According to PBEsol, monoclinic PtNi3GeSi3 (Pm, no. 6) (+2% isotropic strain within the (001) plane) has a maximum first-shell Ni–neighbour separation r_max of 2.835 angstrom and a relative change in the (001) interplanar spacing of -2.000 %.
At the PBEsol level, Al2PSb (R3m) (at 2 GPa) (remark: without LO-TO splitting) shows a highest optical phonon frequency at Γ of 428 1/cm.
In experiments on Ni2In (P63/mmc), the volume is 13.56 Å³/atom (diffraction). According to PBEsol, hexagonal Ni2In (P6_3/mmc, no. 194) has a volume per atom of 13.5 A^3/atom.
At the SevenNet-0+D3(BJ) (machine-learned potential) level, NaAuClI (Pmm2) (remark: doubtful: it relaxed to a cell whose proportions differ from the given one's by over 8%) shows an E_f of -0.92 eV per atom.
At the LDA level, monoclinic Os2P2NCl (Pc, no. 7) ([010] axis strained uniaxially by -1.5%) shows a calculated smallest direct gap of 0.516 eV.
At the PBEsol level, a 2D sheet of ordered Hf0.5Zr0.5SSe (in-plane strain: -2%, biaxial) shows an ionisation energy of 5.61 eV.
According to PBE+D3(BJ), monoclinic CuAlCl4 (P2/m, no. 10) has an electron band mass of 0.47 m_e.
As measured, unstrained KNbO3 (Amm2) has a density of 4630 kg/m³, or 4.63 g/cm³ (single crystal). As measured, unstrained KNbO3 (tetragonal, P4mm) has a = 3.997, c = 4.064 Å (phase above 224 C). According to PBEsol, tetragonal KNbO3 ([100] axis strained uniaxially by +1%) has a unit-cell edge length c of 4.044 angstrom, a crystal density of 4.651 g/cm^3, a mean NN distance of 2.101 angstrom, a minimum first-shell coordination distance d_min of K of 2.776 angstrom, a maximum first-shell K–neighbour separation r_max of 2.916 angstrom and an average strain perpendicular to the loading direction of -0.260 %.
In experiments on NiO (Fm-3m), the density is 6.79 g/cm³ (298 K). According to PBE, NiO (Fm-3m) (remark: not the ground state) has a crystal density of 6.635 g/cm^3.
According to PBE, tetragonal CoNi2Cu (P4mm, no. 99) (-3% isotropic strain within the (001) plane) has a volume per atom of 10.9 A^3/atom.
Experiment gives unstrained SiC (3C (zinc blende), F-43m) a highest zone-centre phonon of 797.5 cm⁻¹ (292 K, FTIR reflectance). According to SCAN, beta-SiC (-3% isotropic strain within the (001) plane) (remark: without LO-TO splitting) has a highest optical phonon frequency at Γ of 836 1/cm.
In the lab, unstrained SnSe2 (P-3m1) shows a smallest direct gap of 1.62 eV (optical measurement). According to r2SCAN+D3(BJ), 4H-SnSe2 (-1.5% isotropic strain within the (0001) plane) has a calculated smallest direct gap of 0.814 eV.
According to PBE, a 2D sheet of TiGePTe2 (in-plane strain: +2%, biaxial) has a DOS near EF (about ±0.2 eV) of 0.418 states/eV per atom.
At the rev-vdW-DF2 level, trigonal Ge2SbGaTe5 (P3m1, no. 156) (+3% isotropic strain within the (0001) plane) shows a lattice parameter a of 4.321 angstrom, a unit-cell edge length c of 16.08 angstrom, a crystal density of 6.223 g/cm^3, a mean NN distance of 2.958 angstrom, a minimum first-shell coordination distance d_min of Te of 2.830 angstrom and a maximum first-shell Te–neighbour separation r_max of 3.220 angstrom.
In experiments on unstrained C (diamond, Fd-3m), the smallest direct gap is 7.3 eV. According to GW (G₀W₀@PBE), cubic C (Fd-3m, no. 227) (-1% isotropic strain within the (111) plane) has a calculated smallest direct gap of 7.253 eV.
At the EAM (force field) level, orthorhombic TiTaMo2 (Imm2, no. 44) (+1% isotropic strain within the (100) plane) shows a volume per atom of 16.7 A^3/atom.